Computed values

With rVV10, we obtain for a sheet of ZrSe2I2 (space group C2/m) (2 layers) an IP of 5.8 eV.
Calculations on the (100) surface of CsAlCl4 (space group Pnma) (17.5 Å film) with HISS yield an IP of 8.6 eV.
With vdW-DF-C09, we obtain for a (110)-oriented surface of orthorhombic SrCaHgP2 (space group Cmc21) (12.3 Å thick film) an IP of 2.8 eV.
Calculations on a (110)-oriented surface of orthorhombic BeZnS2 (space group Pmn21) (9.7 Å thick film) with HSE12s yield an IP of 6.2 eV.
With HSE06, we obtain for a (100)-oriented surface of tetragonal Rb4IrO4 (space group I4/m) (16.3 Å thick film) (remark: not the ground state) an IP of 2.1 eV.
Calculations on a (001)-oriented surface of monoclinic SrSeO4 (strontium selenate) (space group P21/c) (6.9 Å thick film) with mBEEF yield an IP of 8.0 eV.
Calculations on a 2D sheet of orthorhombic As5P (space group Aem2) (layer count 1) with LDA (remark: doubtful) yield an IP of 3.9 eV.
With HSE06, we obtain for a (100)-oriented surface of TlSe-type In0.5Ga0.5Te (16.5 Å thick film) an IP of 5.3 eV.
With rMS-RPBEl, we obtain for a (100)-oriented surface of orthorhombic Al5NP3As (space group Imm2) (3.8 Å thick film) an IP of 5.3 eV.
Calculations on a (100)-oriented surface of monoclinic Li2MnTeO6 (space group C2) (7.1 Å thick film) with HSE06 yield an IP of 8.0 eV.
Calculations on a (111)-oriented surface of cubic Tl2ReCl6 (space group Fm-3m) (16.9 Å thick film) with HSE06 (remark: not the ground state) yield an IP of 6.8 eV.
Calculations on the (001) surface of BaTiO3 (space group C2/c) (11.9 Å film) with r2SCAN+D3(BJ)-ATM yield an IP of 5.8 eV.
Calculations on a sheet of H2P2ZrO6 (space group P-3) (1 layer) with r²SCAN yield an IP of 7.2 eV.
Calculations on the (11-20) surface of Cs2PtF6 (space group P-3m1) (9.3 Å film) with HSE06 yield an IP of 7.6 eV.
Calculations on the (110) surface of RbAlO2 (space group I-42d) (4.0 Å film) with r²SCAN yield an IP of 4.7 eV.
With GGA-PBEsol, we obtain for a (11-20)-oriented surface of rhombohedral KIrSe2 (space group R-3m) (11.6 Å thick film) an IP of 3.6 eV.
Calculations on a thin (001)-oriented layer of LaBiO4 (thickness ≈ 10 Å, indices referred to the ordered cell, Se substituted for the outermost O) with HSE06 yield an IP of 6.3 eV.
With HSE06, we obtain for a thin (001)-oriented layer of CsAuTe (approx. thickness 14 Å, Rb instead of the outermost Cs) an IP of 4.3 eV.
Calculations on a (110)-oriented surface of chalcopyrite BeGeAs2 (3.8 Å thick film) with MS2 yield an IP of 5.6 eV.
Calculations on the (010) surface of Cu2HgGeSTe3 (space group Cm) (4.2 Å film) with GGA-PBEsol yield an IP of 5.2 eV.
Calculations on a (110)-oriented surface of orthorhombic Tl2Cu2SnSe4 (space group Fmm2) (4.0 Å thick film) with r²SCAN yield an IP of 5.2 eV.
Calculations on a (010)-oriented surface of monoclinic RbGeF2Cl (space group P21/m) (12.0 Å thick film) with GGA-PBEsol yield an IP of 5.7 eV.
Calculations on a (010)-oriented surface of monoclinic Pb3Zn2S2Te3 (space group Cm) (8.2 Å thick film) with HISS+SOC yield an IP of 5.4 eV.
In the lab, SrSnO3 (Pnma) shows an ionisation energy of 7.923 eV (film, 11 nm, in situ UPS). Calculations on a (11-20)-oriented surface of rhombohedral SrSnO3 (strontium stannate) (space group R-3c) (11.5 Å thick film) with r2SCAN+D3(BJ)-ATM yield an IP of 6.5 eV.
With EV93, we obtain for a (010)-oriented surface of monoclinic Sr6SeTe5 (space group C2/m) (20.8 Å thick film) an IP of 4.0 eV.
Calculations on a (101)-oriented surface of tetragonal BaPbCl4 (space group P4/mmm) (12.2 Å thick film) with v2-sregTM yield an IP of 7.1 eV.
Calculations on a (010)-oriented surface of monoclinic Sr2Cu2HfSe5 (space group C2/m) (4.0 Å thick film) with rev-vdW-DF2 yield an IP of 5.2 eV.
Calculations on a (11-20)-oriented surface of rhombohedral HfTeH2 (space group R3m) (7.1 Å thick film) with MS0 yield an IP of 5.0 eV.
With HSE06, we obtain for the (010) surface of BeCd2SeTe2 (space group Imm2) (8.5 Å film) an IP of 5.5 eV.
Calculations on the (001) surface of Mn2CuAs2O8 (space group P-1) (6.2 Å film) with HSE06 yield an IP of 7.5 eV.
With LDA, we obtain for a (100)-oriented surface of orthorhombic KNa2P (space group Pmmn) (9.8 Å thick film) an IP of 3.3 eV.
With r²SCAN, we obtain for a (001)-oriented surface of orthorhombic Gd2ZrO5 (space group Cmcm) (16.3 Å thick film) an IP of 4.1 eV.